DFT results

the Mn$_{5}$Ir (10$\bar{1}$0) surface (space group No. 189) (11.3 Å film) was studied in r2SCAN (remark: doubtful: it includes the strain energy of another functional's geometry), where its surface formation energy equals 3.30 J m-2.
Within PBEsol, the Ca$_{2}$Pb (100) surface (space group No. 62) (14.7 Å film) is found to have a calculated band gap of 0.24 eV. When bulk Ca2Pb (Pnma) is measured, the band gap is 0.46 eV (temperature dependence of resistivity).